Computed values

Formula & Symmetry & System & Functional & Mean atomic volume [Å3/atom] & lab value \\
\hline
ZrTi$_{3}$Si$_{2}$Ge$_{2}$ & Pm & -1.5% biaxial strain in the (001) plane & r2SCAN & 16 & - \\
nickel disilicide & Fm-3m & +1% biaxial strain in the (110) plane & MACE-MPA-0 (machine-learned potential) & 14 & unstrained NiSi2 (Fm-3m): volume = 13.17 Å³/atom (diffraction) \\
PbTi$_{2}$SnO$_{6}$ & P4/mmm & at 1.5 GPa & CHGNet 0.3.0 (machine-learned potential) & 12 & - \\
InGaAl2Sb4 & P1 & P1 order with 50% unlike pairs & PET-MAD-S 1.6 (machine-learned potential) & 31 & - \\
Pb$_{2}$SeTe & P-4m2 & - & PET-OMAD-S (machine-learned potential) & 42 & - \\
SrMnCoAs$_{2}$ & I-4m2 & - & MACE-MPA-0 (machine-learned potential) & 19 & - \\
zinc silicon nitride & R-3m & -1% biaxial strain in the (0001) plane & PBE & 9 & - \\
high-temperature clinoenstatite (magnesium metasilicate) & - & +1.5% biaxial strain in the (001) plane & PW91 & 11 & unstrained MgSiO3 (Pbca): volume = 10.39 Å³/atom (diffraction) \\
cubic perovskite BaMoO$_{3}$ & - & +1% biaxial strain in the (110) plane & MACE-MPA-0 (machine-learned potential) & 14 & - \\
Li$_{2}$TaNbO$_{6}$ & Fm-3m & - & revTPSS & 13 & - \\
YAl$_{2}$Si$_{2}$ & P-3m1 & at 8 GPa & PBEsol & 18 & YAl2Si2 (P-3m1) at ambient pressure: volume = 20.06 Å³/atom (diffraction) \\
Ta$_{2}$MoHg & Fm-3m & - & PBEsol & 17 & - \\
Na$_{3}$CaLaSe$_{4}$ & P-43m & - & PBEsol & 32 & - \\
Pb4S2SeTe & R3m & -3% biaxial strain in the (0001) plane & MACE-MPA-0 (machine-learned potential) & 29 & - \\
Sn$_{3}$Si$_{3}$N$_{8}$ & R3 & - & PET-OMAD-S (machine-learned potential) & 12 & - \\
hcp Co & P63/mmc & -0.8% biaxial strain in the (0001) plane & PET-OMat-S (machine-learned potential) & 11 & unstrained Co (P63/mmc): volume = 11.08 Å³/atom (diffraction) \\
AlBAs2 & P-6m2 & - & LDA & 18 & - \\
Nb$_{3}$ZrO$_{8}$ & Cmmm & +2.4% biaxial strain in the (010) plane & SevenNet-l3i5 (machine-learned potential) & 11 & - \\
boron nitride & Fmm2 & +2.4% biaxial strain in the (010) plane & rev-vdW-DF2 & 9 & unstrained BN (F-43m): volume = 5.91 Å³/atom (diffraction) \\
In6PAs3Sb2 & Pmm2 & - & PET-MAD-S 1.6+D3(BJ) (machine-learned potential) & 30 & - \\
Hg$_{4}$Zn$_{4}$S$_{5}$Se$_{3}$ & Cm & +1% uniaxial strain along [100] & WC & 23 & - \\
In4Al3P3As4 & R3m & -1% biaxial strain in the (0001) plane & PBE & 25 & - \\
Ni2GeSi & P21/m & at 2 GPa & PET-MAD-S 1.6 (machine-learned potential) & 12 & - \\
TeMoO6 & Pmm2 & at 6 GPa & PBE & 14 & - \\